Computed values

As measured, Ta2O5 (phase not stated) has an electron affinity of 3.3 eV. At the PBE0@PBE level, the (010) surface plane of Ta$_2$O$_5$ (tantala) (space group No. 65) (slab thickness = 19.4 Å) shows an electron affinity of 3.70 eV.
According to PBEsol, the (11-20) surface plane of Cd$_2$HgSeTe$_2$ (space group No. 156) (slab thickness = 9.0 Å) has an electron affinity of 4.18 eV.
In experiments on SiO2 (amorphous), the electron affinity is 0.9 eV (300 K, approximate). According to PBE, the (101) surface plane of α-cristobalite silica (space group No. 92) (slab thickness = 8.0 Å) has an electron affinity of 3.01 eV.
In experiments on InSe (layered, R3m), the electron affinity is 4.45 eV (few layers). According to LDA, a two-dimensional (2D) nanosheet of InSe (indium monoselenide) (space group No. 160) (2-layer) has an electron affinity of 4.94 eV.
Experiment gives ZnSe (cubic, F-43m) an electron affinity of 4.09 eV. According to PBE, the (11-20) surface plane of wurtzite zinc selenide (slab thickness = 8.1 Å) has an electron affinity of 3.80 eV.
Experimentally, AlSb (zincblende, F-43m) has an electron affinity of 3.6 eV (300 K). According to HSE06@PBE, the (10-10) surface of wurtzite AlSb (space group P63mc) (7.6 Å film) has an electron affinity of 3.53 eV.
At the PBEsol level, a two-dimensional (2D) nanosheet of HfSe$_2$ (hafnium diselenide) (biaxially strained in-plane by -0.8%) shows an electron affinity of 5.06 eV.
Experiment gives V2O5 (Pmmn) an electron affinity of 6.46 eV. At the PBEsol level, the (010) surface of α-V2O5 (space group Pmmn) (5.8 Å film) shows an electron affinity of 5.14 eV.
When BN (cubic, F-43m) is measured, the electron affinity is -0.3 eV. At the rev-vdW-DF2 level, a two-dimensional (2D) nanosheet of BN (boron nitride) (space group No. 187) (2-layer) (remark: doubtful) shows an electron affinity of 1.65 eV.
At the LDA level, Cd substituting for Al (next to 1 Al and 3 S) in a sheet of Al2SeS (4.17% Cd) (remark: doubtful) shows an electron affinity of 5.62 eV.
According to r²SCAN, the (11-20) surface of Sc2InAlN4 (space group R-3m) (6.3 Å film) has an electron affinity of 3.27 eV.
According to LDA, the (11-20) surface plane of AgCuBr$_2$ (space group No. 156) (slab thickness = 6.3 Å) has an electron affinity of 4.18 eV.
According to PBE, the (11-20) surface plane of Ga$_2$NP (space group No. 156) (slab thickness = 7.0 Å) has an electron affinity of 4.16 eV.
According to optB88-vdW, a two-dimensional (2D) nanosheet of molysite (ferric chloride) (space group No. 148) (2-layer) (remark: not the ground state) has an electron affinity of 7.01 eV.
According to HSE06@PBE, the (110) surface plane of zinc-blende aluminum phosphide (slab thickness = 9.7 Å) has an electron affinity of 4.51 eV.
At the PBEsol+D3 level, a two-dimensional (2D) nanosheet of CdCl$_2$ (cadmium chloride) (space group No. 166) (2-layer) shows an electron affinity of 4.35 eV.